Computed values

DFT (r2SCAN) run on Ge3Si (R-3), manganese substituting for silicon, 1 in every 16 substituted finished: density of electronic states g(E) within roughly 0.4 eV on either side of the Fermi level = 0.122 states/eV per atom, spin polarization near EF = 8.84 %, net spin magnetization integrated over the cell = 3.731 μB, highest spin magnetic moment among all atomic sites = 3.687 μB
DFT-PBEsol run on Al3As4In4Sb3 (Cm), silicon substituting for aluminum (next to 3 As and 1 Sb), 1 in every 9 substituted finished: computed HOMO-LUMO gap = 0.000 eV
AM05 run on orthorhombic InS (Pnnm), Ag substituting for S, 1 in 16 (remark: doubtful: it includes the strain energy of another functional's geometry) finished: ΔE_sub = 2.49 eV
vdW-DF run on Pt-Ni-Zn compound PtNi6Zn2 (C2/m), (100) slab, d_slab = 3.8 Å finished: net magnetic moment μ = 0.41 μB per atom
PET-OMat-S (machine-learned potential) run on iron manganese tin nitride (Fe2MnSnN) (P4/mmm) finished: shear modulus (VRH average) = 55.74 GPa, VRH Young's modulus = 135.8 GPa, C11 = 179.9 GPa, C12 = 59.12 GPa, C13 = 31.37 GPa, C33 = 133.2 GPa
DFT (LDA) run on YNi2Al2 (I4/mmm) finished: density of electronic states g(E) within roughly 0.2 eV on either side of the Fermi level = 0.668 states/eV per atom
MS0 run on Hf3C2Sb (P63/mmc), neutral C interstitial, 36-atom cell finished: density of electronic states g(E) within roughly 0.4 eV on either side of the Fermi level = 0.293 states/eV per atom
DFT (r2SCAN) run on C2Hf4MoN4Nb (P1) finished: volume per atom = 11.4 Å^3/atom
r²SCAN+SOC run on gold silicide (Au4Si) (C2221), (001) slab, d_slab = 11.7 Å (remark: doubtful: it includes the strain energy of another functional's geometry) finished: surface energy γ = 0.95 J/m2
SG4 run on AsB10N8P (C222) finished: density of electronic states g(E) within roughly 0.4 eV on either side of the Fermi level = 0.046 states/eV per atom, energy of mixing ΔE_mix (reference states: B5N4P and B5N4As, both in space group I-4m2) = 1.427 meV/atom
r²SCAN+SOC run on P4SbY5 (R-3m), silicon substituting for phosphorus (site 1 of 2), 1 in every 12 substituted finished: density of electronic states g(E) within roughly 0.4 eV on either side of the Fermi level = 0.185 states/eV per atom
hybrid DFT (HSE06) run on Yb5Sn3 (I4/mcm) finished: density of electronic states g(E) within roughly 0.4 eV on either side of the Fermi level = 0.618 states/eV per atom
hybrid DFT (HSE06) run on barium magnesium ruthenium oxide (Ba2MgRuO6) (Fm-3m), manganese substituting for ruthenium, 1 in every 4 substituted (remark: not the ground state) finished: density of electronic states g(E) within roughly 0.4 eV on either side of the Fermi level = 0.246 states/eV per atom, spin polarization near EF = 66.38 %, net spin magnetization integrated over the cell = 7 μB, highest spin magnetic moment among all atomic sites = 2.787 μB
hybrid DFT (HSE06) run on zirconium tin sulfide (ZrSnS4) (Pmn21), bismuth substituting for tin, 1 in every 4 substituted finished: computed HOMO-LUMO gap = 0.000 eV
DFT (r2SCAN) run on C2Ge2Si3Sn (Pm), neutral tin-on-silicon antisite defect (site 5 of 6), 32-atom host supercell finished: density of electronic states g(E) within roughly 0.4 eV on either side of the Fermi level = 0.069 states/eV per atom
DFT (LDA) run on chalcopyrite CuInSe2 finished: C44 = 34.57 GPa, Hill-averaged Poisson ratio = 0.341, longitudinal wave speed cL in a polycrystal = 4.132 km s⁻¹, transverse sound velocity vt of the polycrystalline aggregate = 2.031 km s⁻¹, Debye temperature from elastic constants = 236.6 K [experiment: Poisson's ratio 0.35 (polycrystal, 295 K, from pulse-echo speeds of sound), longitudinal speed of sound 3.77 km/s (diamond-like, literature experiment), transverse speed of sound 2.1 km/s (diamond-like, literature experiment), Debye temperature 222 K]